Calculated properties

In the lab, CaMnSi (P4/nmm) shows an ordered moment of 3.3 μB (for Mn, roughly, by neutron diffraction).
Task: estimate the r²SCAN result for CaMnSi (P4/nmm).
Answer: mean density of states in a window of roughly ±0.2 eV centred on E_F 0.669 states/eV per atom, degree of spin polarisation around E_F -46.23 % and maximum local spin moment 2.490 μB

Task: estimate the SCAN result for Ca3La3Sn2 (Pmmm).
Answer: mean density of states in a window of roughly ±0.2 eV centred on E_F 0.890 states/eV per atom

Task: estimate the BLYP result for Pt₆GeSi₂ (No. 189).
Answer: mean density of states in a window of roughly ±0.2 eV centred on E_F 0.209 states/eV per atom

Q: What does r2SCAN+rVV10 give for CdSe (Fm-3m) (remark: doubtful)?
A: The mean density of states in a window of roughly ±0.2 eV centred on E_F is 0.064 states/eV per atom.

Task: estimate the GGA-PBEsol result for HfSnSe₃Te (No. 8).
Answer: mean density of states in a window of roughly ±0.2 eV centred on E_F 0.293 states/eV per atom

Q: What does RPBE give for γ-titanium monohydride (No. 131) (under an applied pressure of 10 GPa)?
A: The mean density of states in a window of roughly ±0.2 eV centred on E_F is 0.525 states/eV per atom and the ⟨v_F⟩ is 2.738 10⁵ m/s.

Q: What does GGA-PBE give for SrZrPt2Bi2 (R3m)?
A: The mean density of states in a window of roughly ±0.2 eV centred on E_F is 0.187 states/eV per atom, the G_VRH is 30.99 GPa, the Young's modulus E in the Hill approximation is 79.69 GPa, the second-order elastic constant C11 is 126.8 GPa, the second-order elastic constant C12 is 57.23 GPa and the second-order elastic constant C13 is 41.64 GPa.

Task: estimate the GGA-PBEsol result for NbCoAl₂ (No. 123).
Answer: mean density of states in a window of roughly ±0.2 eV centred on E_F 0.779 states/eV per atom, ⟨v_F⟩ 3.465 10⁵ m/s, degree of spin polarisation around E_F -18.59 % and maximum local spin moment 0.417 μB

Task: estimate the GGA-PBEsol result for CuBiS2 (P3m1) (at 6 GPa).
Answer: mean density of states in a window of roughly ±0.2 eV centred on E_F 0.563 states/eV per atom and ⟨v_F⟩ 4.381 10⁵ m/s

Task: estimate the TPSS result for W₃Cu₂Al₄ (No. 21).
Answer: mean density of states in a window of roughly ±0.2 eV centred on E_F 0.746 states/eV per atom

Task: estimate the rSCAN result for ordered Cs₀.₅K₀.₅Fe₂As₂ (No. 65).
Answer: mean density of states in a window of roughly ±0.2 eV centred on E_F 0.678 states/eV per atom, degree of spin polarisation around E_F 22.87 % and maximum local spin moment 1.677 μB

Task: estimate the GGA-PBEsol result for PtNiSi₄ (No. 166) (under an applied pressure of 2 GPa).
Answer: mean density of states in a window of roughly ±0.2 eV centred on E_F 0.321 states/eV per atom

Task: estimate the GGA-PBEsol result for TaNbAsP (Pmm2) (-0.75% biaxial strain in the (001) plane) (remark: doubtful).
Answer: mean density of states in a window of roughly ±0.2 eV centred on E_F 0.117 states/eV per atom

Task: estimate the DFT-LDA result for HfNbN₂ (No. 187).
Answer: mean density of states in a window of roughly ±0.2 eV centred on E_F 0.344 states/eV per atom and ⟨v_F⟩ 4.586 10⁵ m/s

Task: estimate the GGA-PBEsol result for Na₃Bi₂ (No. 15) (uniaxially strained by -1.2% along [100]) (remark: doubtful).
Answer: mean density of states in a window of roughly ±0.2 eV centred on E_F 0.293 states/eV per atom

Q: What does optB88-vdW give for Zr3Se4Te2 (C2/m) (at 1.5 GPa) (remark: doubtful)?
A: The mean density of states in a window of roughly ±0.2 eV centred on E_F is 0.127 states/eV per atom.

Q: What does GGA-PBEsol give for Mo₂O₃S₃ (No. 12) (under an applied pressure of 7.5 GPa)?
A: The mean density of states in a window of roughly ±0.2 eV centred on E_F is 0.315 states/eV per atom.

Q: What does r2SCAN+D3(BJ)-ATM give for InGaSe₃ (No. 155)?
A: The mean density of states in a window of roughly ±0.2 eV centred on E_F is 0.116 states/eV per atom.

Q: What does DFT-LDA give for MoVP₂Br₂ (No. 187) (with the lattice vectors of MoVP₂Cl₂)?
A: The mean density of states in a window of roughly ±0.2 eV centred on E_F is 0.784 states/eV per atom.

Task: estimate the GGA-PBEsol result for MoGa (No. 198).
Answer: mean density of states in a window of roughly ±0.2 eV centred on E_F 0.705 states/eV per atom

Q: What does GGA-PBEsol give for ZnCu₂P₂ (No. 139)?
A: The mean density of states in a window of roughly ±0.2 eV centred on E_F is 0.312 states/eV per atom, the isotropically averaged Drude plasma energy is 6.016 eV, the Drude ħω_p (ab-plane component) is 6.563 eV, the intraband plasma frequency ω_p (E ∥ c) is 4.738 eV, the directionally averaged resistivity–mean free path product is 10.89 10⁻¹⁶ Ω m² and the basal-plane ρλ is 9.237 10⁻¹⁶ Ω m².

Q: What does SCAN give for B2 CdAu (Pm-3m)?
A: The mean density of states in a window of roughly ±0.2 eV centred on E_F is 0.241 states/eV per atom.

Q: What does r2SCAN+rVV10 give for copper aluminum dioxide (No. 107) (under an applied pressure of 8 GPa)?
A: The mean density of states in a window of roughly ±0.2 eV centred on E_F is 0.284 states/eV per atom and the ⟨v_F⟩ is 3.125 10⁵ m/s.

Q: What does r²SCAN give for Pb₂SbAuTe₅ (No. 156)?
A: The mean density of states in a window of roughly ±0.2 eV centred on E_F is 0.611 states/eV per atom.